We ran HSE06 on In4GaYN6 (Cm) and found that its calculated direct gap Eg,dir is 1.652 eV.
When CuAu-type copper indium sulfide is calculated with PET-OMAD-S (machine-learned potential) (remark: without LO-TO splitting), the top zone-centre optical mode is 298 1/cm. Measurements on CuInS2 (I-42d) find a highest zone-centre phonon of 328 cm⁻¹ (infrared spectroscopy).
We ran PBEsol on In2AlN2As (Imm2) and found that its density of states within about 0.2 eV of the Fermi energy is 0.038 states/eV per atom, its modulus of rigidity (Hill average) is 47.20 GPa, its VRH-averaged elastic modulus E is 123.8 GPa, its Poisson's ratio νH in the Hill approximation is 0.311, its empirical Vickers hardness estimate is 7.127 GPa and its isotropic aggregate VP is 5.445 km/s.
We ran HSE06 on SiGe (Cm) and found that its calculated direct gap Eg,dir is 0.931 eV.
When ordered Ge0.5Si0.5O2 (Pc) is calculated with PBE, the electron effective mass m* is 0.62 m₀.
When ZrNbF6 (Fm-3m) (+0.5% biaxial strain in the (111) plane) is calculated with SevenNet-l3i5 (machine-learned potential), the energy difference ΔE with respect to the unstrained lattice is 0.068 meV per atom and the average in-plane stress (tensile positive) is 0.122 GPa.
When a sheet of Cd2ZnCl6 (+3.6% biaxial strain in its plane) is calculated with PBE+D3, the conduction band minimum below the vacuum level is 4.22 eV.
We ran rev-vdW-DF2 on FeCl2 (ferrous chloride) (R-3m) (biaxial ε∥ = +0.75%, (0001) plane) and found that its (0001) out-of-plane strain is -0.492 %.
When Ti2C (dititanium carbide) (Fd-3m) (biaxial ε∥ = +3%, (001) plane) is calculated with PET-OMat-S (machine-learned potential), the atomic volume is 13.6 Å^3/atom.
We ran PET-MAD-S 1.6 (machine-learned potential) on AlSc2Ga3N6 (P3m1) and found that its atomic volume is 9.8 Å^3/atom.
We ran PBE on LuGaGe (Imma) (constrained to the LuGaSn lattice) and found that its average nearest-neighbor distance ⟨dNN⟩ is 2.877 Å and its average Ge-site bond length (12 nearest neighbors) is 3.198 Å.
When IrOS (Cmmm) is calculated with vdW-DF-C09, the atomic volume is 13.6 Å^3/atom.
We ran PBEsol on CsCl-type cobalt aluminide and found that its formation energy is -0.63 eV/atom. In experiments on it, the formation enthalpy is -110 kJ/mol, or -0.56 eV/atom.
When a sheet of Mg2SnBr6 is calculated with PBE, the conduction band minimum below the vacuum level is 3.44 eV.
When Bi4PO4I (C2/m) (+1% biaxial strain in the (010) plane) is calculated with SevenNet-l3i5 (machine-learned potential), the atomic volume is 20.8 Å^3/atom.
When Si2GeO6 (C222) (biaxial ε∥ = +1%, (100) plane) is calculated with PBE+D3(BJ), the electron effective mass m* is 0.54 m₀.
We ran PBEsol on SnSi5 (P21/m) (+2% (001) biaxial strain, out-of-plane dimension fixed) and found that its calculated band gap is 0.26 eV.
We ran r²SCAN+rVV10 on cubic hafnium oxide and found that its calculated band gap is 4.34 eV. Experimentally, HfO2 (monoclinic, P21/c) has a band gap of 5.7 eV.
We ran PBEsol on LiTi2O4 spinel and found that its ρ is 3.796 g/cm³, its average nearest-neighbor distance ⟨dNN⟩ is 1.987 Å, its unit-cell edge length a is 8.355 Å and its average Ti-site bond length (6 nearest neighbors) is 1.992 Å. As measured, it has a = 8.405 Å (spinel, 300 K).
We ran GW (G0W0@PBE) on YAlO3 (R-3c) and found that its calculated band gap is 7.16 eV.
We ran PBE on ordered Hg0.2Zn0.8S (R3m) and found that its electron effective mass m* is 0.14 m₀.
We ran PBEsol on CdZnTe2 (P3m1) (-3% biaxial strain in the (0001) plane) and found that its lowest zone-center optical phonon frequency (negative if imaginary) is 30.58 1/cm.
We ran PBEsol on KSr2AsI2 (P-6m2) and found that its ρ is 4.060 g/cm³, its average nearest-neighbor distance ⟨dNN⟩ is 3.281 Å, its unit-cell edge length a is 4.495 Å, its length of lattice vector c is 12.70 Å and its average K-site bond length (6 nearest neighbors) is 3.462 Å.
We ran vdW-DF-cx on Na2NiO2 (Cmc21) and found that its calculated band gap is 0.68 eV.
We ran PBEsol on NbSb2 (niobium diantimonide) (C2/m) (biaxial ε∥ = +1.6%, (010) plane) and found that its energy difference ΔE with respect to the unstrained lattice is 7.501 meV per atom and its average in-plane stress (tensile positive) is 3.365 GPa.
We ran r²SCAN on Na2VMo2O8 (P-1) and found that its magnetization M is 0.23 μB/atom.
We ran PBEsol on MgCdSnGeO6 (R3) (+2% uniaxial strain along [1-100]) and found that its unit-cell edge length a is 5.323 Å, its length of lattice vector c is 13.71 Å, its ρ is 6.368 g/cm³, its average nearest-neighbor distance ⟨dNN⟩ is 1.973 Å, its minimum distance from Cd to its nearest neighbors is 2.169 Å and its distance from Cd to its farthest first-shell neighbor is 2.184 Å.
When GeO (P4/nmm) (at 1 GPa) is calculated with LDA (VWN), the calculated band gap is 0.79 eV.
When CoCuAl2 (P4/mmm) (at 5 GPa) is calculated with revPBE, the magnetization M is 0.12 μB/atom.
We ran PBEsol on SiO2 (silica) (P6222) (uniaxial [1-100] strain of +1.5%) and found that its energy difference ΔE with respect to the unstrained lattice is 1.114 meV per atom and its uniaxial tensile stress (negative in compression) is 1.812 GPa.
When ordered Hf0.75Ti0.25O2 (Pmmm) is calculated with PBE, the calculated band gap is 1.69 eV.
We ran PBEsol on TiTaWSi6 (P2) (-3% uniaxial strain along [001]) and found that its density of states within about 0.2 eV of the Fermi energy is 0.342 states/eV per atom, its energy difference ΔE with respect to the unstrained lattice is 15.45 meV per atom and its uniaxial tensile stress (negative in compression) is -12.07 GPa.